Calculated properties

Li$_2$Mg$_2$TlGaO$_6$ [C2] by hybrid DFT (HSE06) => calculated band gap E$_g$ 3.13 eV
SnO [Pmn2$_1$], -2% biaxial strain in the (001) plane by DFT-LDA (remark: doubtful: it relaxed to a cell whose proportions differ from the given one's by over 8%) => calculated band gap E$_g$ 1.08 eV [measured: unstrained SnO (P4/nmm): band gap = 0.7 eV]